Calculated properties

Within DFT (r2SCAN), Zn_Ga in Ni2GaO4 (I41/amd) (1-in-4 replacement) is found to have a density of states within about 0.4 eV of the Fermi level of 0.399 states/eV per atom, a spin polarisation near the Fermi level of 98.46 %, a net spin moment of the cell of 11 μB and a largest spin moment on one atom of 1.256 μB.
Within DFT (PBEsol), Ag substituting for Rh in HfZrMoRh (P4mm) (1 in 8) is found to have a density of states within about 0.4 eV of the Fermi level of 0.766 states/eV per atom.
Within DFT (PBEsol), Hf6Nb6SnSi3 (R-3) is found to have a density of states within about 0.4 eV of the Fermi level of 0.989 states/eV per atom and an energy of mixing from Hf3Nb3Si2 and Hf3Nb3Sn2 in the R-3 structure of -0.205 meV/atom.
Neutral v_Sc (next to 1 C and 2 N) in Sc4CN (P2/m) (simulation box of 24 atoms) was studied in vdW-DF-C09, where its density of states within about 0.4 eV of the Fermi level equals 0.790 states/eV per atom.
Within DFT (r2SCAN), NbTi3O8 (Cm) is found to have a density of states within about 0.4 eV of the Fermi level of 0.526 states/eV per atom.
Within DFT (r2SCAN), Sr3Mg4Y (P4/mmm) is found to have a density of states within about 0.4 eV of the Fermi level of 0.849 states/eV per atom.
Within AM05, Hf3Co4Ge2Si2 (Immm) is found to have a density of states within about 0.4 eV of the Fermi level of 0.655 states/eV per atom.
As_Al in NiAs-type AlP (P63/mmc) (1-in-18 replacement) was studied in WC, where its density of states within about 0.4 eV of the Fermi level equals 0.182 states/eV per atom.
A neutral Ru vacancy in NbMo2RuN4 (P3m1) (32-atom cell) was studied in revTPSS, where its density of states within about 0.4 eV of the Fermi level equals 0.397 states/eV per atom.
Within hybrid DFT (HSE06), neutral Sb_i in Ti5In2Sb (I4/mmm) (simulation box of 32 atoms) is found to have a density of states within about 0.4 eV of the Fermi level of 0.515 states/eV per atom.
PtAl3 (Pnma) was studied in AM05 (remark: doubtful), where its density of states within about 0.4 eV of the Fermi level equals 0.242 states/eV per atom.
Within hybrid DFT (HSE06), Cd_Ag in Ca4Ag2ZnGa (R-3m) (1-in-8 replacement) is found to have a density of states within about 0.4 eV of the Fermi level of 0.497 states/eV per atom.
In the lab, Fe3Ge (Pm-3m) shows an ordered moment of 2.2 μB (for Fe, magnetization and Mossbauer spectroscopy). Within TM, Fe3Ge (Pm-3m) is found to have a density of states within about 0.4 eV of the Fermi level of 0.734 states/eV per atom, a spin polarisation near the Fermi level of -35.83 % and a largest spin moment on one atom of 2.188 μB.
Neutral O_i in SrAu4ZnIn (I-4m2) (simulation box of 28 atoms) was studied in hybrid DFT (HSE06), where its density of states within about 0.4 eV of the Fermi level equals 0.255 states/eV per atom.
A neutral Nb-on-Ni antisite in Nb2PtNi (I4/mmm) (36-atom cell) was studied in r2SCAN+rVV10, where its density of states within about 0.4 eV of the Fermi level equals 0.727 states/eV per atom.
Within AM05, Ir_Nb (site 1 of 3) in Nb5Si3 (Fmmm) (1-in-20 replacement) is found to have a density of states within about 0.4 eV of the Fermi level of 0.476 states/eV per atom.
Neutral v_Ag in Sr2Ag2NiO2Se2 (I4/mmm) (simulation box of 36 atoms) was studied in DFT (r2SCAN), where its density of states within about 0.4 eV of the Fermi level equals 0.136 states/eV per atom and its spin polarisation near the Fermi level equals 17.34 %.
Within r2SCAN+rVV10, neutral C_i in NiAg2Cu5 (Pmmm) (simulation box of 32 atoms) is found to have a density of states within about 0.4 eV of the Fermi level of 0.348 states/eV per atom.
Within r2SCAN-L, neutral O_i in Ca2Pt7GaP3 (I-4m2) (simulation box of 26 atoms) is found to have a density of states within about 0.4 eV of the Fermi level of 0.339 states/eV per atom.
Within hybrid DFT (HSE06), Pb_Ga (site 2 of 2) in In2GeGa2Te5 (Cm) (1-in-6 replacement) is found to have a density of states within about 0.4 eV of the Fermi level of 0.257 states/eV per atom.
Co_Ir in IrPt2Ni9 (P4/mmm) (1-in-4 replacement) was studied in DFT (r2SCAN), where its density of states within about 0.4 eV of the Fermi level equals 1.087 states/eV per atom, its spin polarisation near the Fermi level equals -64.35 %, its net spin moment of the cell equals 37.53 μB and its largest spin moment on one atom equals 2.033 μB.
Cr_Fe (next to 8 Fe and 4 Ni) in MnFe6Pt2Ni (P4mm) (4.17% Cr-doped) was studied in DFT (PBEsol) (remark: doubtful), where its density of states within about 0.4 eV of the Fermi level equals 1.071 states/eV per atom, its spin polarisation near the Fermi level equals -24.48 %, its net spin moment of the cell equals 55.64 μB and its largest spin moment on one atom equals 2.889 μB.
Si substituting for Ge in Ba4GeP (Fddd) (1 in 4) was studied in hybrid DFT (HSE06), where its density of states within about 0.4 eV of the Fermi level equals 0.453 states/eV per atom.
P_Bi in NiBiTe (P3m1) (1-in-9 replacement) was studied in hybrid DFT (HSE06), where its density of states within about 0.4 eV of the Fermi level equals 0.329 states/eV per atom.